Simulation summary

compound  symmetry  case  method  result  experiment
FeB-type TiSi  Pnma  -1% uniaxial strain along [100]  PBE  lattice parameter a 6.470 Å; lattice parameter b 3.660 Å; c 5.015 Å; calculated density 4.248 g cm⁻³; average nearest-neighbour interatomic distance 2.489 Å; min. Si–1NN distance 2.408 Å  TiSi (Pnma): a = 6.55, b = 3.64, c = 4.99 Å (published cell of synthetic TiSi, on the paper's own axes); unstrained TiSi (orthorhombic, Pnma): density 4.34 g/cm³ (printed as specific gravity)
O2 Ti1  Pnma, #62  -  PBE  lattice parameter a 5.984 Å; lattice parameter b 3.772 Å; c 9.063 Å; calculated density 2.593 g cm⁻³; average nearest-neighbour interatomic distance 1.843 Å  O2 Ti1 (tetragonal): density 4.25 g/cm³ (theoretical (fully dense))
Si4 Ta1 Ti2 Zr1  Cmmm, #65  -  PBEsol  lattice parameter a 7.346 Å; lattice parameter b 8.931 Å; c 3.754 Å; calculated density 6.476 g cm⁻³; average nearest-neighbour interatomic distance 2.617 Å; min. Ta–1NN distance 2.585 Å  -
Ta3AlC2  P63/mmc  -  r2SCAN  lattice parameter a 3.091 Å; c 19.20 Å; calculated density 12.42 g cm⁻³; average nearest-neighbour interatomic distance 2.303 Å  a = 3.1, c = 19.2 Å (293 K, diffraction), density 12.2 g/cm³ (theoretical density from lattice parameters)